DFT results

Q: What does r2SCAN meta-GGA give for HfTi3VN5 (Cm) (biaxially strained by +2% in the (100) plane)?
A: The V/N is 10.1 A^3/atom.

Q: What does DFT (PBEsol) give for tetragonal W5Si3 (under uniaxial strain of -1% in the [001] direction)?
A: The ⟨ε_⊥⟩ is 0.261 %.

Task: estimate the DFT (PBE) result for Ti2SiGe (C2/m) (+1.2% biaxial strain in the (001) plane).
Answer: unit-cell parameter a 4.492 Å, b-axis length 3.723 Å, c lattice constant 7.524 Å, mass density 5.214 g/cc, avg. NN distance r_NN 2.620 Å and shortest bond length from Ti to its first coordination sphere 2.593 Å

Q: What does MACE-MPA-0 (machine-learned potential) give for InSc2AlN4 (P-4m2) (-0.75% uniaxial strain along [100])?
A: The ΔE vs. the undeformed cell is 0.343 meV/atom and the stress along the uniaxial loading direction (positive for tension) is -1.085 GPa.

Q: What does HSE06@PBE give for LaAgSeTe (R3m) (at 4 GPa) (remark: doubtful: the cells may differ in a second way, such as a distortion that only some of them made, so their differences needn't come from the stated change)?
A: The calculated bandgap energy is 1.71 eV.

Task: estimate the PBE+D3(BJ) result for BiInSb2Te6 (Cm) (-1% uniaxial strain along [010]).
Answer: maximum first-shell bond length around antimony 3.231 Å and ⟨ε_⊥⟩ 0.341 %

Q: What does DFT (PBE) give for PtPdCo2 (C2/m)?
A: The net magnetic moment μ is 1.06 μB/atom.

Q: What does r2SCAN meta-GGA give for BiCr2FeO6 (R3)?
A: The largest local spin magnetic moment μ_spin is 4.020 μB.

Task: estimate the SevenNet-0+D3(BJ) (machine-learned potential) result for MgGeTi2O6 (R3) (remark: doubtful: the cell's symmetry or starting geometry may have kept it from a lower structure).
Answer: V/N 11.0 A^3/atom

Q: What does SCAN give for CdCu5 (P6/mmm)?
A: The V/N is 13.5 A^3/atom.

Q: What does DFT (PBEsol) give for a 2D form of VSnS4?
A: The DOS within ~0.2 eV of E_F is 0.420 states/eV per atom, the spin polarization around the Fermi energy is 51.31 % and the largest local spin magnetic moment μ_spin is 0.697 μB.

Q: What does DFT (PBEsol) give for TaWC2 (C2/m)?
A: The DOS within ~0.4 eV of E_F is 0.393 states/eV per atom.

Task: estimate the DFT (PBE) result for Sn2GeSiO8 (P2/m) (+2.25% (001) biaxial strain, out-of-plane dimension fixed).
Answer: avg. NN distance r_NN 1.930 Å, shortest bond length from Si to its first coordination sphere 1.789 Å and maximum first-shell bond length around silicon 1.936 Å

Task: estimate the DFT (PBEsol) result for K3TaNb2O9 (Cmmm) (biaxially strained by +1.6% in the (001) plane).
Answer: ΔE vs. the undeformed cell 8.769 meV/atom and average in-plane normal stress (+ tensile, − compressive) 6.992 GPa

Task: estimate the DFT (PBE) result for LuNi2B2C (I4/mmm) (at 2 GPa).
Answer: DOS within ~0.2 eV of E_F 0.491 states/eV per atom

Task: estimate the PBE+U result for Ba2CrO3F (P4/nmm).
Answer: net magnetic moment μ 0.43 μB/atom

Q: What does DFT (PBE) give for cubic Laves phase NaAu2?
A: The DOS(E_F) is 0.237 states/eV per atom.

Task: estimate the PET-OMAD-S (machine-learned potential) result for InCu3O2 (R-3m) (biaxially strained by +1.6% in the (0001) plane).
Answer: ΔE vs. the undeformed cell 1.280 meV/atom and average in-plane normal stress (+ tensile, − compressive) 0.800 GPa

Task: estimate the DFT (PBE) result for Al8P7As (Pmm2).
Answer: electron effective mass m* 0.32 mₑ

Q: What does DFT (PBE) give for Mn3GaN (Pm-3m) (+1% biaxial strain in the (001) plane)?
A: The V/N is 10.9 A^3/atom.
Experimentally, unstrained Mn3GaN (Pm-3m) has a volume of 11.85 Å³/atom (diffraction).

Task: estimate the DFT (PBEsol) result for cubic Fe3O4 (biaxially strained by +1.2% in the (001) plane) (remark: not the ground state).
Answer: DOS within ~0.4 eV of E_F 1.044 states/eV per atom, spin polarization around the Fermi energy -27.89 % and largest local spin magnetic moment μ_spin 3.674 μB
Experimentally, unstrained Fe3O4 (Fd-3m) has an ordered moment of 3.7 μB (powder, for Fe, 298 K, B (octahedral) site, room temperature uncertain).

Q: What does DFT (PBEsol) give for Ni2PAs (Amm2) (biaxially strained by -1% in the (001) plane)?
A: The DOS within ~0.4 eV of E_F is 0.531 states/eV per atom, the ΔE vs. the undeformed cell is 1.879 meV/atom and the average in-plane normal stress (+ tensile, − compressive) is -2.215 GPa.

Task: estimate the LDA+SOC result for a 2D form of InSb (remark: doubtful).
Answer: DOS within ~0.2 eV of E_F 0.511 states/eV per atom

Task: estimate the PBE+U result for Ag2NiVF7 (Imma).
Answer: V/N 14.0 A^3/atom

Q: What does MACE-MPA-0 (machine-learned potential) give for Th2SbO2I (P4mm)?
A: The V/N is 21.7 A^3/atom.

Q: What does PBE+D4 give for MgZnSi2N4 (Pc) (shear strain of +3.6% between the [010] and [001] directions) (remark: doubtful: it includes the strain energy of another functional's geometry)?
A: The ΔE vs. the undeformed cell is 4.635 meV/atom.

Task: estimate the PBE+U result for EuCu3Si7 (R-3c).
Answer: V/N 15.8 A^3/atom

Task: estimate the DFT-LDA result for Hf3Zr5N8 (P-6m2) (under uniaxial strain of -1.5% in the [0001] direction).
Answer: calculated bandgap energy 0.00 eV

Task: estimate the DFT (PBE) result for alpha-Li2O (biaxially strained by -1% in the (111) plane).
Answer: ΔE vs. the undeformed cell 0.826 meV/atom and average in-plane normal stress (+ tensile, − compressive) -1.591 GPa

Task: estimate the SevenNet-l3i5 (machine-learned potential) result for MoTi4V2N7 (R3m).
Answer: V/N 9.5 A^3/atom

Task: estimate the PBE0 result for Ge8S3Se2Te3 (C2/m) (at 3 GPa).
Answer: calculated bandgap energy 0.69 eV

Q: What does AM05 give for Pb2TiRuO6 (Pmm2)?
A: The largest local spin magnetic moment μ_spin is 0.436 μB.